{"compound": "GeHf2O8Sn", "space_group": "Pm", "method": "DFT (LDA)", "calculated bandgap [eV]": 2.8}
{"compound": "PbSnSTe", "space_group": "R3m", "system": "(11-20) surface, 4.4 Å film", "method": "HSE06@PBE", "calculated bandgap [eV]": 1.8}
{"compound": "Mo2Ti", "space_group": "Fmmm", "method": "DFT-PBE", "calculated bandgap [eV]": 0.0}
{"compound": "ordered MoSe0.5S1.5", "space_group": "Cm", "system": "2D sheet, 2-layer stack", "method": "DFT (LDA)", "calculated bandgap [eV]": 1.0, "experiment": "MoSe0.5S1.5 (alloy, P63/mmc): optical gap = 1.79 eV (1 layer, photoluminescence)"}
{"compound": "As2Ga2InP(100) slab", "space_group": "I-4m2", "system": "6.1 Å thick film", "method": "DFT-PBEsol", "remark": "doubtful: the gap is so narrow that the bands may be crossed or inverted", "calculated bandgap [eV]": 0.0}
{"compound": "silicon(IV) selenide (SiSe2)", "space_group": "I-42d", "method": "DFT (LDA)", "calculated bandgap [eV]": 2.0, "experiment": "SiSe2 (phase not stated): band gap = 2.4 eV"}
{"compound": "CdGeI4", "space_group": "Pm", "method": "HSE06@PBE", "calculated bandgap [eV]": 2.6}
{"compound": "In4AlP3As2", "space_group": "R3m", "system": "(11-20) surface, 4.2 Å film", "method": "HSE03", "calculated bandgap [eV]": 2.2}
{"compound": "Cs2I6Pd(100) slab", "space_group": "I4/mmm", "system": "4.6 Å thick film", "method": "HSE06@PBE", "calculated bandgap [eV]": 1.8}
{"compound": "I2LaO2Y", "space_group": "Imma", "method": "HSE06@PBE", "calculated bandgap [eV]": 4.7}
{"compound": "SnGeO4", "space_group": "Cmmm", "system": "(010) surface, 6.6 Å film", "method": "r2SCAN+rVV10", "calculated bandgap [eV]": 1.6}
{"compound": "As2BaGa2", "space_group": "P21/c", "method": "PBE0@PBE", "calculated bandgap [eV]": 2.3}
{"compound": "ordered Mg0.5Zn0.5Se(11-20) slab", "space_group": "P3m1", "system": "6.1 Å thick film", "method": "HSE06@PBE", "calculated bandgap [eV]": 3.5}
{"compound": "mercury(II) telluride (HgTe)", "space_group": "F-43m", "system": "(110) surface plane, 11.8 Å thick film", "method": "HSEsol", "calculated bandgap [eV]": 0.9, "experiment": "bulk HgTe (zincblende, F-43m): band gap = 0.0 eV (298 K, zero-gap, direct)"}
{"compound": "Rb2PdC2", "space_group": "P-3m1", "system": "(11-20) surface, 8.0 Å film", "method": "DFT-PBEsol", "calculated bandgap [eV]": 0.9, "experiment": "Rb2PdC2 (P-3m1): optical gap = 2.77 eV (at the absorption edge's inflection point, at an unstated temperature, by diffuse reflectance, on a powder)"}
{"compound": "half-Heusler FeSbTi(110) slab", "system": "10.4 Å thick film", "method": "DFT-PBEsol", "calculated bandgap [eV]": 0.0}